DFT results

Sc3Ru2Al [P4/mmm] was studied in SG4, where its bulk modulus equals 121 GPa. Hg2Cd2MgSe5 [I-4m2] (-1.2% uniaxial deformation along [110]) was studied in DFT-PBEsol (remark: without LO-TO splitting), where its highest Γ-point phonon frequency equals 291 cm⁻¹. AuPt [P63/mmc] was studied in DFT-HSE06 (remark: doubtful: it includes the strain energy of another functional's geometry), where its heat of formation equals 0.03 eV/atom. Within WC, Nb2Ta5 [R-3m] is found to have a mean density of states in a window of roughly ±0.2 eV centred on E_F of 1.393 states/eV per atom. IrRhPt10 [I4/mmm] was studied in r2SCAN+rVV10+SOC, where its mean density of states in a window of roughly ±0.4 eV centred on E_F equals 1.345 states/eV per atom. In the lab, TaAl3 (I4/mmm) shows a volume of 15.75 Å³/atom (293 K, diffraction). tantalum trialuminide (TaAl3) [Pm-3m] was studied in HISS+SOC, where its volume per atom equals 15.6 A^3/atom. Within DFT-r2SCAN, InGa2AlSb4 [P3m1] (remark: without LO-TO splitting) is found to have a highest Γ-point phonon frequency of 321 cm⁻¹. Within DFT-r2SCAN, AlCuMg [Imma] (under an applied pressure of 10 GPa) is found to have a mean density of states in a window of roughly ±0.2 eV centred on E_F of 0.191 states/eV per atom. Within r2SCAN+D3(BJ), YSeI [Pmmn] (-1% biaxial strain in the (001) plane) is found to have a calculated smallest valence-to-conduction band gap at the same k-point of 2.548 eV. Within DFT-HSE06, MnW3Hf2 [R-3m] is found to have a c33 of 361.0 GPa, a c44 of 97.65 GPa, a VRH Poisson's ratio of 0.308, a longitudinal sound velocity v_l (polycrystalline) of 4.869 km s⁻¹, a polycrystalline shear wave velocity of 2.566 km s⁻¹ and a θ_D from the mean sound velocity of 331.8 K. Ga2Rh3V [P4/mmm] was studied in DFT-HSE06, where its volume per atom equals 13.4 A^3/atom. GaB4N4Sb [Imm2] was studied in DFT-r2SCAN, where its mean density of states in a window of roughly ±0.2 eV centred on E_F equals 0.126 states/eV per atom. As measured, MgF2 (P42/mnm) has a shear modulus of 53.9 GPa, a Young's modulus of 138 GPa (298 K), a C11 of 138 GPa (single crystal), a C12 of 90 GPa (298 K, ultrasonic pulse superposition) and a C13 of 62.9 GPa (sellaite, single crystal). Within DFT-r2SCAN, sellaite (magnesium fluoride) is found to have a G_VRH of 56.88 GPa, a polycrystalline Young's modulus (Hill) of 145.6 GPa, a c11 of 150.1 GPa, a c12 of 101.0 GPa and a c13 of 68.74 GPa. Within DFT-r2SCAN, Zn4Mg4S7Se [P3m1] is found to have a unit cell dimension a of 3.926 Å, a cell length c of 25.78 Å, a ρ of 3.196 g/cm3 and an average nearest-neighbour interatomic distance of 2.377 Å. calcium fluoroberyllate (CaBeF4) [I41/a] was studied in DFT-HSE06, where its calculated smallest valence-to-conduction band gap at the same k-point equals 10.37 eV. Within DFT-PBEsol, Pd3NiSi8 [Pm-3m] is found to have a volume per atom of 15.2 A^3/atom. Within DFT-r2SCAN, SrPH [R3m] is found to have a unit cell dimension a of 4.659 Å, a cell length c of 10.03 Å, a ρ of 3.160 g/cm3 and an average nearest-neighbour interatomic distance of 1.857 Å. Within DFT-HSE06, Al2Ca3As4 [C2/c] ((010) biaxial strain, ε = +2.4%) is found to have a volume per atom of 25.2 A^3/atom. In2Si [I4/mcm] was studied in DFT-r2SCAN, where its volume per atom equals 22.9 A^3/atom. CaYZn4 [F-43m] was studied in DFT-PBEsol, where its bulk modulus equals 67 GPa. Within DFT-r2SCAN, Zn4Pt3Rh [P4/mmm] (+1.5% shear deformation between [100] and [001]) is found to have a mean density of states in a window of roughly ±0.2 eV centred on E_F of 0.196 states/eV per atom, an energy difference ΔE with respect to the unstrained lattice of 1.018 meV/atom and a shear stress σ_s of 1.565 GPa. AlNiAuTi [F-43m] was studied in MACE-MPA-0 (machine-learned potential), where its lowest optical-branch frequency at the BZ center (negative for an imaginary mode) equals 52.43 cm⁻¹. CaMgS2 [P4/mmm] was studied in DFT-PBEsol, where its θ_D from the mean sound velocity equals 502.8 K. Within DFT-PBEsol, Zn4AuTa [P6/mmm] is found to have a bulk modulus of 138 GPa. Within DFT-r2SCAN, PtOs4Hf [F-43m] is found to have a mean density of states in a window of roughly ±0.2 eV centred on E_F of 1.460 states/eV per atom. Within DSH, K2ClBr [R-3m] is found to have a calculated smallest valence-to-conduction band gap at the same k-point of 7.884 eV. Within DFT-r2SCAN, Li2K2SeTe [P4mm] (+2.4% uniaxial deformation along [110]) is found to have a lowest optical-branch frequency at the BZ center (negative for an imaginary mode) of 78.75 cm⁻¹, a mean clamped-ion dielectric constant of 3.916 and a directionally averaged long-wavelength refractive index of 1.979. ScKS2 [R-3m] was studied in SCAN (remark: doubtful: it includes the strain energy of another functional's geometry), where its heat of formation equals -2.09 eV/atom. Within DFT-r2SCAN, Co2RuScC [P4/mmm] ((001) biaxial strain, ε = +2%) is found to have a mean density of states in a window of roughly ±0.2 eV centred on E_F of 0.382 states/eV per atom, a degree of spin polarisation around E_F of -10.88 %, a maximum site-projected spin moment of 1.137 μB, an energy difference ΔE with respect to the unstrained lattice of 11.97 meV/atom and an average in-plane normal stress (+ tensile, − compressive) of 7.916 GPa. Within DFT-HSE06, NaK3ZrSe4 [P-43m] is found to have a calculated smallest valence-to-conduction band gap at the same k-point of 2.571 eV. Within rev-vdW-DF2, Ca6Cu2AuBi3 [Immm] is found to have a volume per atom of 27.1 A^3/atom. Ni2Co3Pd [P-6m2] (-1% biaxial strain in the (11-20) plane) was studied in EAM (force field), where its energy difference ΔE with respect to the unstrained lattice equals 1.810 meV/atom and its average in-plane normal stress (+ tensile, − compressive) equals -2.421 GPa.